In the lab, BaWO4 (I41/a) shows a = 5.604, c = 12.708 Å (X-ray powder diffraction). When tetragonal barium tungstate is calculated with r2SCAN+D4, the lattice parameter a is 5.626 Å and the c-axis length is 12.627 Å.
Experimentally, IrSi (Pnma) has a = 5.558, b = 3.211, c = 6.273 Å (diffraction, on the paper's own axes). When MnP-type iridium monosilicide (space group Pnma) is calculated with revTPSS, the lattice parameter a is 5.546 Å, the lattice constant b is 3.163 Å and the c-axis length is 6.321 Å.
In experiments on ZrV2 (Fd-3m), a = 7.439 Å (C15). We ran rVV10 on C15 ZrV2 (space group Fd-3m) and found that its lattice parameter a is 7.387 Å.
In the lab, Ru2TiGe (Fm-3m) shows a = 6.034 Å (polycrystal, 300 K, powder X-ray diffraction). We ran revPBE on Ru2TiGe (space group Fm-3m) and found that its lattice parameter a is 6.106 Å.
When Tl$_{2}$CeP$_{2}$S$_{7}$ (space group P2$_{1}$/c) is calculated with r2SCAN+rVV10, the lattice parameter a is 9.219 Å, the lattice constant b is 6.714 Å, the c-axis length is 20.460 Å and the beta is 107.95 °.
When ScAu2 (I4/mmm) is measured, a = 3.508, c = 8.725 Å (MoSi2 type). When ScAu2 (space group I4/mmm) is calculated with r2SCANh, the lattice parameter a is 3.526 Å and the c-axis length is 8.790 Å.
When LiSn$_{2}$As$_{2}$ (space group R-3m) is calculated with r2SCAN+D3, the lattice parameter a is 3.978 Å and the c-axis length is 25.234 Å.
Experimentally, Cs2ZnSn3Se8 (P212121) has a = 7.815, b = 12.653, c = 18.375 Å (293 K, diffraction, on the paper's own axes). When Cs2ZnSn3Se8 (space group P212121) is calculated with AM05 (remark: it relaxed far from the starting structure), the lattice parameter a is 7.829 Å, the lattice constant b is 13.735 Å and the c-axis length is 18.664 Å.
Experiment gives Tm2S3 (Ia-3) a = 12.449 Å (θ, Mn2O3 type). When Tm2S3 (space group Ia-3) is calculated with AM05, the lattice parameter a is 12.404 Å.
When ZrS3 (P21/m) is measured, a = 5.111, b = 3.618, c = 8.973 Å (powder XRD at room temperature, on the paper's own axes). We ran BEEF-vdW on ZrS3 (space group P21/m) and found that its lattice parameter a is 5.232 Å, its lattice constant b is 3.656 Å, its c-axis length is 9.466 Å and its beta is 97.17 °.
As measured, LiN3 (C2/m) has a = 5.627, b = 3.319, c = 4.979 Å (on the paper's own axes). We ran PBE0 on LiN3 (space group C2/m) and found that its lattice parameter a is 5.605 Å, its lattice constant b is 3.342 Å, its c-axis length is 4.901 Å and its beta is 106.67 °.
Measurements on Fe3Pt (Pm-3m) find a = 3.727 Å (Cu3Au type (L1_2)). We ran vdW-DF3-opt2 on L12 Fe3Pt (space group Pm-3m) and found that its lattice parameter a is 3.704 Å.
In experiments on Y2O3 (Ia-3), a = 10.606 Å (diffraction). We ran HSE06 on C-type yttrium(III) oxide and found that its lattice parameter a is 10.585 Å.
Measurements on Li2In2SiS6 (Cc) find a = 12.074, b = 7.022, c = 12.08 Å (single crystal, 296 K, single-crystal diffraction, on the paper's own axes). When Li2In2SiS6 (space group Cc) is calculated with AM05, the lattice parameter a is 12.133 Å, the lattice constant b is 7.107 Å, the c-axis length is 12.112 Å and the beta is 109.96 °.
In the lab, TbB4 (P4/mbm) shows a = 7.118, c = 4.029 Å (tetragonal). We ran rVV10 on terbium tetraboride (TbB$_{4}$) (space group P4/mbm) and found that its lattice parameter a is 7.127 Å and its c-axis length is 4.047 Å.
As measured, YTiO3 (Pnma) has a = 5.689, b = 7.609, c = 5.335 Å (293 K, diffraction, on the paper's own axes). When perovskite YTiO$_{3}$ (space group Pnma) is calculated with PBE+D3, the lattice parameter a is 5.678 Å, the lattice constant b is 7.612 Å and the c-axis length is 5.289 Å.